Calculated properties

According to PET-OMat-S (machine-learned potential), Ge (Ia-3) has a volume of 22 Å³ per atom. When Ge (Fd-3m) is measured, the volume is 22.64 Å³/atom (298 K, diffraction).
According to r2SCAN, CaS2 (Immm) has a volume of 24 Å³ per atom.
At the HSE06 level, NbSi2 (P2_1/m) shows a volume of 15 Å³ per atom. Experimentally, NbSi2 (P6222) has a volume of 14.60 Å³/atom (diffraction).
According to PET-OMat-S (machine-learned potential), ZrTa2Si6 (C222) has a volume of 15 Å³ per atom.
According to MACE-MPA-0 (machine-learned potential), Cd3Mg3S4Te2 (P3m1) has a volume of 28 Å³ per atom.
At the GAM level, KHS (P1) shows a volume of 23 Å³ per atom.
According to PET-OMat-S (machine-learned potential), NbCsO3 (R3m) has a volume of 16 Å³ per atom. In the lab, NbCsO3 (P21/c) shows a volume of 18.67 Å³/atom (diffraction).
At the HSE06 level, ZrScAg8 (P4/m) shows a volume of 18 Å³ per atom.
At the r2SCAN level, Rh3Al5 (P-6m2) shows a volume of 15 Å³ per atom.
According to r2SCAN, H4SnNI3 (R3) has a volume of 28 Å³ per atom.
At the SevenNet-0 (machine-learned potential) level, AlCr2B (P6_3/mmc) (under uniaxial strain of +0.8% in the [11-20] direction) shows a volume of 11 Å³ per atom.
At the PET-OMat-S (machine-learned potential) level, InMn2P2 (Cmmm) (remark: not the ground state) shows a volume of 18 Å³ per atom.
At the PET-OMat-S (machine-learned potential) level, ordered Ga0.8Al0.2Sb (Imm2) shows a volume of 30 Å³ per atom.
According to r2SCAN+D3(BJ)+SOC, HgBaSe2 (Amm2) has a volume of 31 Å³ per atom. In experiments on HgBaSe2 (Pmc21), the volume is 30.76 Å³/atom (153 K, diffraction).
At the PBEsol level, Cd2As2O7 (C2/c) shows a volume of 14 Å³ per atom. Measurements on Cd2As2O7 (C2/m) find a volume of 13.55 Å³/atom (293 K, diffraction).
According to PET-OMat-S+D3(BJ) (machine-learned potential), InN (F-43m) (-0.8% biaxial strain in the (001) plane) has a volume of 16 Å³ per atom. In the lab, unstrained InN (P63mc) shows a volume of 15.39 Å³/atom (diffraction).
At the r2SCAN+rVV10 level, Ta2CN (Amm2) shows a volume of 12 Å³ per atom.
According to PBEsol+D3(BJ), CdNa2Br4 (Cmmm) has a volume of 27 Å³ per atom.
According to r2SCAN, Ca4Cl5F3 (Pm) has a volume of 20 Å³ per atom.
At the r2SCAN level, In2GaB2N5 (Cm) shows a volume of 10 Å³ per atom.
According to HSE06, InAu2Ca (P4/mmm) has a volume of 22 Å³ per atom.
According to HSE03, Ni2B (I4/mcm) (+2% equibiaxial strain in (001)) has a volume of 9 Å³ per atom. In experiments on unstrained Ni2B (I4/mcm), the volume is 8.82 Å³/atom (diffraction).
At the PBEsol level, Pt2Mo-type Ni2Mo shows a volume of 12 Å³ per atom.
According to HISS, Li2Ca2SeTeF2 (P4mm) has a volume of 18 Å³ per atom.